wurtzite ZnSe (P63mc), +1.5% biaxial strain in the (0001) plane, other dimensions held / DFT (PBEsol) / theoretical smallest valence-to-conduction band gap at the same k-point: 1.189 eV; vs experiment: unstrained ZnSe (wurtzite, P63mc): band gap = 2.8 eV (0 K, direct)
MgPbN2 (R-3m) / GW (G₀W₀@PBE) / theoretical smallest valence-to-conduction band gap at the same k-point: 0.857 eV
Ge2N2O (Cmc2_1, No. 36), -1.2% (100) biaxial strain / HSE06@PBE / theoretical smallest valence-to-conduction band gap at the same k-point: 4.312 eV
4H-SiC, -2.4% (0001) biaxial strain / revPBE / theoretical smallest valence-to-conduction band gap at the same k-point: 3.234 eV; vs experiment: unstrained SiC (cubic, F-43m): smallest direct gap = 6.0 eV (300 K)
Sn3SO6, sheet / PBE0@PBE / theoretical smallest valence-to-conduction band gap at the same k-point: 3.914 eV
Sb3N5 (Cmcm, No. 63) / DFT (PBE) / theoretical smallest valence-to-conduction band gap at the same k-point: 0.422 eV
LiPS3 (C2/m), +1% uniaxial strain along [010] / HSE06@PBE / theoretical smallest valence-to-conduction band gap at the same k-point: 3.191 eV
sphalerite (ZnS), -0.5% (111) biaxial strain / DFT (r2SCAN) / theoretical smallest valence-to-conduction band gap at the same k-point: 2.734 eV; vs experiment: unstrained ZnS (sphalerite, F-43m): band gap = 3.6 eV
ordered Ga0.5Al0.5As (P3m1, No. 156) / GW (G₀W₀@PBE) / theoretical smallest valence-to-conduction band gap at the same k-point: 1.777 eV
MgSnO2 (P4/nmm, No. 129), using the CdSnO2 cell parameters / DFT-LDA / theoretical smallest valence-to-conduction band gap at the same k-point: 1.356 eV
monoclinic Ga2O3, uniaxial strain ∥ [100]: +1.5% / HSE06@PBE / theoretical smallest valence-to-conduction band gap at the same k-point: 3.962 eV; vs experiment: unstrained Ga2O3 (β, monoclinic, C2/m): smallest direct gap = 4.76 eV
SiO2 (P1, No. 1) / DFT (PBEsol) / theoretical smallest valence-to-conduction band gap at the same k-point: 5.734 eV; vs experiment: SiO2 (P42/mnm): optical gap = 8.75 eV (single crystal, 290 K, optical absorption threshold)
Cd2Zn4S3Te3 (Cm, No. 8), +2% (001) biaxial strain / r²SCAN+D3(BJ)-ATM / theoretical smallest valence-to-conduction band gap at the same k-point: 1.051 eV
ordered Sc0.6Ga0.4N (C2/m, No. 12) / DFT (PBEsol) / theoretical smallest valence-to-conduction band gap at the same k-point: 1.431 eV
ordered RbBr0.5Cl0.5 (P4/mmm, No. 123), using the Cs2BrCl cell parameters / GW (G₀W₀@LDA) / theoretical smallest valence-to-conduction band gap at the same k-point: 6.457 eV
BN (Fmm2, No. 42) / GW (G₀W₀@PBEsol) / theoretical smallest valence-to-conduction band gap at the same k-point: 6.239 eV; vs experiment: BN (hexagonal (h-BN), P63/mmc): smallest direct gap = 6.45 eV (film, doped, 300 K, photocurrent excitation spectroscopy)
BeZnSnGeP4 (I-4, No. 82), applied [001]–[110] shear of +1.5% / HSE06@PBE / theoretical smallest valence-to-conduction band gap at the same k-point: 1.850 eV
ordered In0.5Ga0.5ClBr (C2/m, No. 12), +2% (100) biaxial strain / rev-vdW-DF2 / theoretical smallest valence-to-conduction band gap at the same k-point: 1.882 eV
ordered Mg0.25Zn0.75S0.5Se0.5 (P3m1, No. 156) / PBEsol+D3 / theoretical smallest valence-to-conduction band gap at the same k-point: 1.797 eV
Ca2PH (P-6m2, No. 187), at a pressure of 6 GPa / HSE06@PBE / theoretical smallest valence-to-conduction band gap at the same k-point: 2.669 eV
InGaZnO4 (R3m, No. 160) / DFT-LDA / theoretical smallest valence-to-conduction band gap at the same k-point: 1.094 eV; vs experiment: InGaZnO4 (R-3m): band gap = 3.27 eV (powder, optical gap)
BO2N, atomically thin sheet, uniaxially strained in-plane by -1%, normal to a shortest lattice vector / DFT (PBEsol) / theoretical smallest valence-to-conduction band gap at the same k-point: 0.198 eV
GeF2 (P2_12_12_1, No. 19) / GLLB-SC / theoretical smallest valence-to-conduction band gap at the same k-point: 6.739 eV
Sb2SeTe2, atomically thin sheet, biaxially strained in plane by -0.8% / DFT (PBEsol) / theoretical smallest valence-to-conduction band gap at the same k-point: 0.861 eV
HfZr2GeO8 (P-4m2, No. 115), at a pressure of 10 GPa / GLLB-SC / theoretical smallest valence-to-conduction band gap at the same k-point: 2.840 eV
kesterite Cu2ZnSnSe4 (I-4, No. 82), +0.75% (001) biaxial strain / DFT (r2SCAN) (remark: doubtful: the gap is so narrow that the bands may be crossed or inverted) / theoretical smallest valence-to-conduction band gap at the same k-point: 0.025 eV; vs experiment: unstrained Cu2ZnSnSe4 (I-4): band gap = 1.0 eV (direct)
SnSi4Ge5 (I-4), -0.5% uniaxial strain along [001] / AM05 / theoretical smallest valence-to-conduction band gap at the same k-point: 1.289 eV
ordered Sc0.5Ga0.5N (P3m1, No. 156) / hybrid DFT (HSE06) / theoretical smallest valence-to-conduction band gap at the same k-point: 3.298 eV
HfPtSe4 (P2/m, No. 10) / PBE+rVV10L (remark: doubtful: the gap is so narrow that the bands may be crossed or inverted) / theoretical smallest valence-to-conduction band gap at the same k-point: 0.450 eV
ordered Mg0.25Cd0.75Te (P3m1, No. 156), uniaxial strain ∥ [11-20]: +1% / HSE06@PBE / theoretical smallest valence-to-conduction band gap at the same k-point: 1.589 eV
gamma-WO3, at a pressure of 4 GPa / HSE06@PBE / theoretical smallest valence-to-conduction band gap at the same k-point: 3.095 eV; vs experiment: WO3 (P21/c) at ambient pressure: smallest direct gap = 3.5 eV (direct optical gap, photoelectrochemical)
Sc2Zn3Sb4 (P-43m), at 1 GPa / rSCAN / theoretical smallest valence-to-conduction band gap at the same k-point: 1.176 eV